DFT results

r2SCAN predicts that La2Ag3AlSn4 (No. 115) has a volume of 25 Å³/atom.

PBEsol predicts that CdSnO3 (R32) has a volume of 13 Å³/atom.

PBEsol predicts that B5P2AsSb2 (No. 1) (P1-ordered, unlike-pair fraction 44%) has a volume of 14 Å³/atom.

MACE-MPA-0 (machine-learned potential) predicts that La2Pd2Tl (No. 127) has a volume of 25 Å³/atom.

MACE-MPA-0 (machine-learned potential) gives NiAs-type NbS (No. 194) a volume of 16 Å³/atom. Experimentally, NbS (P63/mmc) has a volume of 15.42 Å³/atom (diffraction).

PBEsol gives AgCNS (C2/c) (-3% uniaxial strain along [100]) (remark: doubtful: it relaxed to a cell whose proportions differ from the given one's by over 8%) a volume of 17 Å³/atom. In experiments on unstrained AgCNS (C2/c), the volume is 17.71 Å³/atom (diffraction).

PBEsol predicts that Ti3Co2Cu (No. 164) has a volume of 13 Å³/atom.

LDA predicts that Ta6CuP2 (No. 189) has a volume of 15 Å³/atom.

LDA gives SrGe2I6 (No. 12) a volume of 36 Å³/atom.

r2SCAN gives CsKNa2Zn4P4 (No. 107) a volume of 23 Å³/atom.

HSE06 gives antiperovskite Sc3InN (Pm-3m) (at 6 GPa) a volume of 17 Å³/atom. When Sc3InN (Pm-3m) at ambient pressure is measured, the volume is 17.60 Å³/atom (diffraction).

SevenNet-l3i5 (machine-learned potential) gives CuAgGaBO4 (No. 82) a volume of 11 Å³/atom.

GFN1-xTB (tight binding) gives In3GaNAs3 (No. 160) (8 GPa) a volume of 21 Å³/atom.

HSE06 predicts that Pd3Pt2Fe3 (No. 166) (remark: not the ground state) has a volume of 14 Å³/atom.

r2SCAN gives Cs2TeO2F4 (No. 139) (4 GPa) a volume of 19 Å³/atom.

PET-OMat-S (machine-learned potential) predicts that Hf5CrN6 (No. 12) (remark: not the ground state) has a volume of 11 Å³/atom.

PBEsol gives Ca2Ag7AuP4 (No. 6) (+2.4% (001) biaxial strain) a volume of 18 Å³/atom.

rev-vdW-DF2 gives Zn2In2S2Se3 (No. 164) a volume of 24 Å³/atom.

BEEF-vdW predicts that MnIr3Ga4 (No. 229) (remark: not the ground state) has a volume of 14 Å³/atom.

PBEsol gives cubic Cu3N (-1.6% (110) biaxial strain) a volume of 13 Å³/atom. When unstrained Cu3N (Pm-3m) is measured, the volume is 13.87 Å³/atom (diffraction).

PET-OMat-S (machine-learned potential) gives Gd2Pd6In (No. 164) a volume of 19 Å³/atom.

r2SCAN predicts that Ir2Si (No. 225) has a volume of 15 Å³/atom.

PBEsol gives MoAgCl6 (No. 148) (+2% [1-100] uniaxial strain) a volume of 23 Å³/atom.

HSE06+D3 gives SiClF3 (No. 36) (3 GPa) a volume of 16 Å³/atom.

PBEsol predicts that Ta2MoO8 (No. 35) (+2.4% (100) biaxial strain) has a volume of 14 Å³/atom.

PBEsol predicts that Ba3Ag3AuIn2 (No. 8) has a volume of 29 Å³/atom.

PET-OMAD-S (machine-learned potential) gives TiZrCN (No. 160) a volume of 11 Å³/atom.

r2SCAN gives Ti4CrN4 (No. 87) a volume of 10 Å³/atom.

r2SCAN predicts that BaCaCu8P4 (No. 12) has a volume of 16 Å³/atom.

SOGGA predicts that Zr4TaN4 (No. 87) has a volume of 13 Å³/atom.

HISS predicts that Nb3Zr2W3 (Immm) has a volume of 18 Å³/atom.

PBEsol predicts that CuFeO2 (P63/mmc) (spins parallel) has a volume of 10 Å³/atom. In experiments on CuFeO2 (R-3m), the volume is 11.41 Å³/atom (diffraction).